Simulation summary

When monoclinic ThCoH₄ in P2₁/m is calculated with DFT (r2SCAN), the average volume per atom is 9.3 Å³/atom.

We ran phonons alone in r2SCAN, at 300 K on tetragonal NaRuAs in P4/nmm and found that its electronic mean free path ℓ at T = 300 K calculated with r²SCAN is 14.7 nm.

We ran PBE0 on NbOCl3·H2O in P21/m and found that its average volume per atom is 21.1 Å³/atom.

We ran HSE06+D3 on tetragonal ammonium tetrafluorogallate in I4/mcm and found that its computed E_g is 7.81 eV.

When cubic LiRh₂Sn in Fm3̄m is calculated with DFT-PBE, the calculated density is 9.25 g/cm^3, the energy relative to competing phases is -172 meV per atom, the cohesive energy per atom is 4.61 eV/atom and the density of states at the Fermi level is 0.33 per eV per atom.

When orthorhombic AuBiAs₆P₈ in Pnma is calculated with DFT (r2SCAN), the calculated density is 4.73 g/cm^3, the energy relative to competing phases is 20 meV per atom and the cohesive energy per atom is 3.15 eV/atom.

When cubic CaAgSb in F4̄3m is calculated with a learned potential, quasi-harmonic to first order, on a structure that the potential relaxed and DFT didn't, the α_c (300 K, MLIP) is 16.9 ppm/°C.

We ran DFT (r2SCAN) on tetragonal CdGeS₃ in I4̄2d and found that its formation energy per atom is -0.55 eV/atom.

We ran DFT-PBEsol on cubic Li₇Zn₅Ge₃ in P4̄3m (wavelength: 633, thickness: 10) and found that its minimum plasma energy over polarizations is 4.85 eV, its plasma frequency anisotropy ω_p,mid/ω_p,max along the principal axes is 1, its optical reflectivity at a wavelength of 633 nm is 28 %, its plasmonic quality factor −ε_1/ε_2 at 633 nm is 0.00, its CIELAB L* is 62 and its CIELAB red–green component is 1.

We ran DFT (r2SCAN) on cubic Nb₄C₃H in Pm3̄m and found that its formation energy per atom is -0.54 eV/atom.

We ran DFT (r2SCAN) on rhombohedral La₅NS₄ in R3̄m and found that its minimum over directions of the r2SCAN phonon-limited resistivity ρ at 300 K is 25.96 μΩ-cm.

When hexagonal Sc₂SbTe in P6₃/mmc is calculated with DFT (r2SCAN), the r2SCAN plasma frequency is 3.19 eV, the r2SCAN square-wire resistivity ρ (w = 8 nm, T = 300 K) is 41.7 μΩ-cm, the Ziman resistivity ρ_e-ph at T = 77 K is 4.88 μΩ-cm, the temperature coefficient of the phonon-limited resistivity at 300 K in r2SCAN is 0.37 % per K, the r2SCAN Drude scattering time τ at 300 K is 14.1 fs and the ratio of the largest to the smallest principal resistivity calculated with r2SCAN is 2.65.

We ran r2SCAN, averaged at 300 K on monoclinic Sr₂Sb₂O₂Se₃ in C2/m and found that its direction-averaged hole mass is 0.37 m_e.

When trigonal Sc₂Rh₃Zn in P3̄m1 is calculated with DFT (r2SCAN), the calculated density is 8.40 g/cm^3, the energy relative to competing phases is -15 meV per atom, the cohesive energy per atom is 5.24 eV/atom and the density of states at the Fermi level is 0.23 per eV per atom.

We ran r2SCAN, of the electrons alone, at long wavelengths on monoclinic Li₂SbAs in P2₁/c and found that its refr. index is 3.779 and its double refraction is 0.220.

We ran r2SCAN, of the electrons alone, at long wavelengths on orthorhombic PdSiS in Pca2₁ and found that its refr. index is 4.174 and its double refraction is 0.204.

When Ba2YNbO6 in Fm-3m is calculated with hybrid DFT (HSE06), the computed smallest direct band-gap energy E_g,dir is 4.50 eV. In the lab, Ba2YNbO6 (Fm-3m) shows a band gap of 3.8 eV (powder, diffuse reflectance).

When monoclinic YbThC₂H₂ in Cm is calculated with DFT (r2SCAN), the net magnetic moment μ is 0.00 μB/atom.

When orthorhombic LiSbSCl₂ in Cmcm is calculated with r2SCAN+rVV10, the net magnetic moment μ is 0.00 μB/atom.

We ran DFT (r2SCAN) on orthorhombic Na₈(HPO₄)(PO₄)₂ in Pmn2₁ and found that its calculated density is 2.42 g/cm^3, its energy relative to competing phases is 35 meV per atom and its cohesive energy per atom is 4.57 eV/atom.

We ran r2SCAN+rVV10 on cubic PtSnS in P2₁3 and found that its computed E_g is 0.88 eV.

We ran DFT (r2SCAN) on BaPd2P2 in P4/mmm and found that its net magnetic moment μ is 0.00 μB/atom.

When rhombohedral ScBiSb₂ in R3̄m is calculated with r2SCAN+rVV10, the formation energy per atom is -0.43 eV/atom.

We ran DFT (r2SCAN) on tetragonal Li₂PbSiS₄ in I4̄2m and found that its calculated density is 3.84 g/cm^3, its energy relative to competing phases is -9 meV per atom and its cohesive energy per atom is 3.90 eV/atom.

When orthorhombic RbVTeO₆ in Ima2 is calculated with DFT (r2SCAN), the clamped-ion permittivity ε_∞ computed with the r2SCAN functional is 4.42.

We ran isotropic Eliashberg theory in PBEsol on cubic PtIn₂ in Fm3̄m and found that its superconducting transition temperature from isotropic Eliashberg theory is 0.0 K.

When cubic InPo in Fm3̄m is calculated with DFT (r2SCAN), the calculated density is 8.19 g/cm^3, the energy relative to competing phases is 91 meV per atom, the cohesive energy per atom is 2.53 eV/atom and the density of states at the Fermi level is 0.44 per eV per atom.

We ran DFT (r2SCAN) on Os2Rh in Cmcm (wavelength: 633, thickness: 10) and found that its minimum plasma energy over polarizations is 3.58 eV, its optical reflectivity at a wavelength of 633 nm is 66 %, its plasmonic quality factor −ε_1/ε_2 at 633 nm is 0.02, its CIELAB L* is 85, its CIELAB red–green component is 1 and its CIELAB b* is -1.

We ran r2SCAN+rVV10 on LuCuS2 in P21/c and found that its net magnetic moment μ is 0.00 μB/atom.

When TlNbOCl4 in C2 is calculated with r2SCAN+rVV10, the total (electronic + ionic) dielectric constant is 12.3.

We ran a calculation of effective masses (r2SCAN on HSE06+D3's structure, without spin-orbit coupling) on monoclinic SnGeI₄ in P2/c and found that its direction-averaged hole mass is 0.90 m_e, its electron density-of-states effective mass is 0.41 m_e, its minimum directional electron effective mass is 0.25 m_e, its electron effective mass in the heaviest direction is 1.39 m_e, its energy separation to the next conduction band at the CBM is 0.50 eV and its hole density-of-states effective mass is 2.15 m_e.

We ran a search for other structures (r2SCAN, from learned potentials' guesses) on K2Na3TlO4 in Pmc21 and found that its energy above this phase of the most stable alternative polymorph from a structure search is -5 meV per atom.